DFT results

InGaAl2O6 (#164) | MACE-MPA-0 (machine-learned potential) (remark: without LO-TO splitting) | highest Γ-point phonon frequency: 704 cm⁻¹
Pd2GeSi (#8) | PET-OMat-S (machine-learned potential) (remark: without LO-TO splitting) | highest Γ-point phonon frequency: 340 cm⁻¹
CoB (Cmcm), +2.4% uniaxial strain along [100] | GGA-PBE (remark: without LO-TO splitting) | highest Γ-point phonon frequency: 703 cm⁻¹
TaP (P-6m2) | PET-OMAD-S (machine-learned potential) (remark: without LO-TO splitting) | highest Γ-point phonon frequency: 372 cm⁻¹ [lab value: TaP (I41md): highest zone-centre phonon 411 cm⁻¹ (single crystal, Raman at room temperature)]
Ta2Nb5P7 (#12) | MACE-MPA-0 (machine-learned potential) (remark: without LO-TO splitting) | highest Γ-point phonon frequency: 350 cm⁻¹
hafnium titanate (#115) | PBE+U (remark: without LO-TO splitting) | highest Γ-point phonon frequency: 669 cm⁻¹
Ag2AuSn (#59) | PET-OMat-S (machine-learned potential) (remark: without LO-TO splitting) | highest Γ-point phonon frequency: 135 cm⁻¹
1T-HfSe2 (P-3m1) | LDA (remark: without LO-TO splitting) | highest Γ-point phonon frequency: 220 cm⁻¹
thallium(I) iodide, isolated sheet, under an in-plane biaxial strain of +2% | LDA (remark: without LO-TO splitting) | highest Γ-point phonon frequency: 97 cm⁻¹
CaCuP (#194), +3% uniaxial strain parallel to [0001] | r²SCAN (remark: without LO-TO splitting) | highest Γ-point phonon frequency: 301 cm⁻¹
α-stannous oxide | r2SCAN+rVV10 (remark: without LO-TO splitting) | highest Γ-point phonon frequency: 479 cm⁻¹
orthorhombic magnesium germanium nitride (#33) | GGA-PBE (remark: without LO-TO splitting) | highest Γ-point phonon frequency: 746 cm⁻¹
WS2, sheet, +1.5% uniaxial strain along a shortest lattice vector | GFN1-xTB (tight binding) (remark: without LO-TO splitting) | highest Γ-point phonon frequency: 446 cm⁻¹
Ni3Sn2Sb2 (#8) | SevenNet-0 (machine-learned potential) (remark: without LO-TO splitting) | highest Γ-point phonon frequency: 195 cm⁻¹
Cr2MnFe (#123) | PET-OMat-S (machine-learned potential) (remark: without LO-TO splitting) | highest Γ-point phonon frequency: 277 cm⁻¹
Mg2ZnO3 (#164), ε_biax = +3% in the (0001) plane | GGA-PBEsol (remark: without LO-TO splitting) | highest Γ-point phonon frequency: 582 cm⁻¹